Crystal, Space group, Case, Method, Remark, Theoretical energy gap [eV], experiment
KTaS2, "P6_3/mmc, hexagonal", -, r2SCAN, -, 0.91, -
SbSeI, "Pnma, orthorhombic", -, r2SCAN, -, 1.54, band gap = 1.71 eV
BaErAgSe3, Cmcm, -, HSE06, 4f levels left out, 2.04, -
Cs2Ta4O11, "P3m1, trigonal", -, r2SCAN, -, 3.46, -
CaHfO2(OH)2, "Pnc2, orthorhombic", no spin, r2SCAN+rVV10, -, 5.03, -
Tl3ScF6, "Imm2, orthorhombic", -, HSE06, -, 3.91, -
CsMo3S3, "P6_3/m, hexagonal", -, HSE06, -, 0.00, -
Li3AlF6, Fm-3m, -, PBE0, -, 9.64, -